Crystal, Space group, System, Theory, Remark, Cell volume per atom [Å^3/atom], expt.
MoRe2S5Te, "Cm, No. 8", -, rev-vdW-DF2, -, 19.2, -
SbClBr2, "P1, No. 1", -, PET-MAD-S 1.6+D3(BJ) (machine-learned potential), -, 34.1, -
ZnMgGe2O6, "C2/c, No. 15", -, MACE-MPA-0 (machine-learned potential), -, 12.1, -
Ti2SSeTe2, "P3m1, No. 156", -, HSE06+D3(BJ), -, 22.2, -
Cd8S2Te5Se, "P1, No. 1", -, Stillinger-Weber (force field), -, 30.7, -
CsLi2TaS4 (cesium lithium tantalum sulfide), "I-42m, No. 121", -, r²SCAN, -, 26.5, -
CsRbBi2S4 (cesium rubidium bismuth sulfide), "C2, No. 5", -, PET-OMAD-S (machine-learned potential), -, 34.4, -
AgCu2Sn2 intermetallic, "P-6m2, No. 187", -, AM05, -, 18.9, -
AlGa2BP4, "P3m1, No. 156", -, GFN1-xTB (tight binding), -, 19.6, -
silicon, "C2/m, No. 12", at 1 gigapascals, r²SCAN, -, 20.7, Si (Fd-3m) at ambient pressure: volume = 20.02 Å³/atom (diffraction)
MnReRh4Al6 intermetallic, "I4/mmm, No. 139", -, rMS-RPBEl, -, 13.5, -
ZnCd3S4 (zinc cadmium sulfide), "Pm-3m, No. 221", -, DFT-LDA, -, 18.2, -
CuAlS2, P3m1, -, PET-OMat-S+D3(BJ) (machine-learned potential), -, 16.1, CuAlS2 (I-42d): volume = 18.38 Å³/atom (diffraction)
kesterite Ag2ZnGeS4, I-4, -, GGA-PBEsol, -, 20.9, -
CaRhP (calcium rhodium phosphide), "P63/mmc, No. 194", -, GGA-PBEsol, -, 19.1, -
YAuGa, P63/mmc, -, r²SCAN, -, 20.8, -
In4AlPSb4, R3m, -, GGA-PBEsol, -, 31.6, -
Mg2GeSe4, "Fd-3m, No. 227", at 3 gigapascals, PBE0, -, 21.8, -
tetraarsenic triselenide, "R-3m, No. 166", at 4.5 gigapascals, HSE06+D3(BJ), -, 19.7, -
BiLa4AsSb2, "P2/m, No. 10", -, r²SCAN+D3(BJ)-ATM+SOC, -, 33.8, -
TiCu3, Pmmn, -, HSE, -, 12.9, -
Cs3RbCu2P2 (cesium rubidium copper phosphide), "Pm, No. 6", -3.6% (100) biaxial strain, SevenNet-l3i5 (machine-learned potential), doubtful: it relaxed to a cell whose proportions differ from the given one's by over 8%, 32.0, -
Zr3SiSe, Cmcm, -, MACE-MPA-0 (machine-learned potential), -, 20.5, -
Ac4N2S3, C2/m, -, GGA-PBEsol, -, 27.2, -
MgCuAl intermetallic, "Imma, No. 74", -, AM05, -, 15.6, -
TiCo2Ni intermetallic, "P4/mmm, No. 123", -, GGA-PBEsol, -, 11.2, -
YAgP, P-6m2, -, optPBE-vdW, -, 20.4, -
BaAu2P4, Fddd, -, r²SCAN, -, 23.3, "volume = 22.54 Å³/atom (293 K, diffraction)"
Hf2In2N (hafnium indium nitride), "R-3m, No. 166", -, PET-MAD-S 1.6 (machine-learned potential), -, 18.6, -
RhCdAuZn3 intermetallic, "I4/mmm, No. 139", -, r²SCAN, -, 15.4, -
wolframite-type scandium tantalate, -, -, HSE12s, -, 11.5, -
Mo2Ag2Cu intermetallic, "I4mm, No. 107", +0.8% axial strain in the [001] direction, EAM (force field), doubtful: it relaxed to a cell whose proportions differ from the given one's by over 8%, 16.5, -